Within MACE-MPA-0 (machine-learned potential), silver indium tungsten oxide (AgInW2O8) (P2/c, monoclinic) (-1.6% biaxial strain in the (001) plane) is found to have a strain energy per atom of 2.898 meV atom⁻¹ and a direction-averaged in-plane stress σ_ip (positive for tension) of -2.242 GPa.
inverse spinel dimagnesium titanate (Imma, orthorhombic) was studied in MACE-MPA-0 (machine-learned potential), where its formation energy from the elements equals -3.02 eV atom⁻¹. Measurements on Mg2TiO4 (Fd-3m) find a formation enthalpy of -2165 kJ/mol (298 K).
Within r2SCAN, Ga3P2Bi (I-4m2, tetragonal) is found to have a calculated band gap of 0.19 eV.
Mn2CoNi (Pmmm, orthorhombic) (+2% biaxial strain in the (001) plane, other dimensions held) was studied in AM05, where its magnetic moment per atom equals 0.00 Bohr magnetons per atom.
SnGe3O8 (P2) (+1% uniaxial strain along [001]) was studied in PBEsol+D3(BJ), where its calculated band gap equals 1.51 eV.
InGa2AlS6 (R3) was studied in MACE-MPA-0 (machine-learned potential), where its lowest optical phonon frequency at Γ (imaginary shown as negative) equals 59.51 1/cm.
Within PBE, TaMo3 (Pm-3m) is found to have an atomic volume of 16.7 Å³ per atom.
Cd2Hg3Se2Te3 (Imm2, orthorhombic) (+3% biaxial strain in the (001) plane) was studied in Stillinger-Weber (force field), where its atomic volume equals 32.1 Å³ per atom.
2H-carborundum (+2.25% shear strain between [1-100] and [0001]) was studied in BLYP, where its hole effective mass (harmonic mean over directions) equals 0.643 m0, its strain energy per atom equals 2.646 meV atom⁻¹ and its shear stress equals 3.424 GPa. Experiment gives unstrained SiC (phase not stated) a hole mass of 1 m_e.
Y2CoTiO6 (Fm-3m) (on the lattice of La2CoTiO6) was studied in rev-vdW-DF2+U, where its magnetic moment per atom equals 0.09 Bohr magnetons per atom.
alpha-gallia was studied in LDA, where its calculated smallest valence-to-conduction band gap at the same k-point equals 2.982 eV. In the lab, it shows a smallest direct gap of 5.32 eV (corundum).
Ti3GeO8 (P3m1) (-1% biaxial strain in the (11-20) plane) was studied in GFN1-xTB (tight binding) (remark: doubtful: the cells may differ in a second way, such as a distortion that only some of them made, so their differences needn't come from the stated change), where its effective mass of electrons equals 4.21 m0.
BAl2NP2 (P3m1, trigonal) was studied in PBE, where its D_calc equals 2.706 g cm⁻³, its average nearest-neighbor distance equals 1.959 Å, its cell parameter a equals 3.395 Å, its c equals 8.650 Å and its average first-shell bond length around the B site equals 1.577 Å.
CoNi6Cu (P4/mmm, tetragonal) (-1.6% uniaxial strain along [001]) was studied in PBEsol, where its calculated band gap equals 0.00 eV.
Within LDA, rock salt cadmium(II) telluride (Fm-3m, cubic) (remark: without LO-TO splitting) is found to have a highest Γ-point phonon frequency of 91 1/cm. In experiments on CdTe (F-43m), the highest zone-centre phonon is 141 cm⁻¹ (Raman scattering).
Within PBE, SnPb2Ge3 (I-4m2, tetragonal) is found to have a stiffness matrix element C33 of 58.23 GPa and a stiffness matrix element C44 of 27.33 GPa.